First-principles data

PET-OMat-S (machine-learned potential) predicts that W3GaC2 (space group P63/mmc) has a Voigt–Reuss–Hill shear modulus of 97.12 GPa, a polycrystalline Young's modulus (Hill) of 254.4 GPa, a C11 of 338.6 GPa, a C12 of 132.6 GPa, a C13 of 186.6 GPa and a C33 of 317.0 GPa.

DFT (LDA) predicts that half-Heusler PbPtZr has a CBM effective mass of 0.77 m_0.

evGW0@r2SCAN predicts that Se<sub>2</sub>Br (space group C2/m, No. 12) has a computed minimum vertical band gap of 1.734 eV.

SCAN predicts that AgC<sub>2</sub>N<sub>3</sub> (space group Pnma, No. 62) (-1.5% biaxial strain in the (001) plane) has a computed minimum vertical band gap of 3.938 eV.

r2SCAN+D3(BJ) predicts that Cl (space group Pbca, No. 61) has a harmonic average of the effective mass of holes over crystal directions of 2.646 m_0.

DFT (r2SCAN) predicts that NbZrSr<sub>2</sub>O<sub>6</sub> (space group C2/m, No. 12) has a theoretical density of 5.594 g/cm^3, an average nearest-neighbor distance ⟨d<sub>NN</sub>⟩ of 2.138 Å, a lattice parameter along the a axis of 9.948 Å, a b-axis lattice constant of 5.760 Å, a c lattice constant of 5.793 Å and a conventional unit cell angle β of 125.5 degrees.

N12 predicts that Si4GeSn3 (space group P3m1) has a D(E) averaged from about 0.2 eV below to about 0.2 eV above E<sub>F</sub> of 0.022 states/eV per atom.

BLYP gives L1₂-ordered AgPt<sub>3</sub> a volume per atom of 17 Å³ per atom. When it is measured, the volume is 14.83 Å³/atom (diffraction).

r2SCANh predicts that CdLaPO (space group R-3m, No. 166) has a computed minimum vertical band gap of 2.237 eV.

MS2 gives ordered K<sub>2</sub>LiAl<sub>0.5</sub>Ga<sub>0.5</sub>P<sub>2</sub> (space group I222, No. 23) (at 6 GPa) a computed bandgap of 2.3 eV.

optB88-vdW gives Sb<sub>2</sub>InSn (space group P4/mmm, No. 123) (-1% biaxial strain in the (001) plane) (remark: doubtful: the k-mesh, or the interpolation on it, may be too coarse) a D(E) averaged from about 0.2 eV below to about 0.2 eV above E<sub>F</sub> of 0.603 states/eV per atom and an average Fermi velocity of 7.658 10⁵ m/s.

hybrid DFT (HSE06) predicts that In<sub>2</sub>O<sub>3</sub> (space group Cmc2<sub>1</sub>, No. 36) (+1.5% biaxial strain in the (001) plane) has a computed bandgap of 2.6 eV. In experiments on unstrained In2O3 (cubic, Ia-3), the band gap is 2.6 eV (indirect, forbidden).

WC predicts that a 2D sheet of MgSnSSe (+0.75% biaxial strain in its plane) (remark: doubtful) has an EA of 4.4 eV.

MACE-MPA-0 (machine-learned potential) gives ScZn<sub>2</sub>LiO<sub>4</sub> (space group I-42m, No. 121) a formation energy per atom of -2.3 eV atom⁻¹.

DFT (r2SCAN) predicts that InSc4N5 (space group I4/m) (-0.75% biaxial strain in the (001) plane) has a harmonic average of the effective mass of holes over crystal directions of 0.458 m_0, an E<sub>strained</sub> − E<sub>unstrained</sub> of 1.924 meV/atom and a mean in-plane stress σ<sub>∥</sub> (positive = tensile) of -3.239 GPa.

DFT (LDA) predicts that UPS (space group I4/mmm, No. 139) has a D(E) averaged from about 0.2 eV below to about 0.2 eV above E<sub>F</sub> of 1.645 states/eV per atom, a spin polarization near E<sub>F</sub> of 54.12 % and a max. atomic spin moment m<sub>s</sub> of 1.318 μ_B. In experiments on UPS (ZrSiS type, P4/nmm), the ordered moment is 1.6 μB (for U).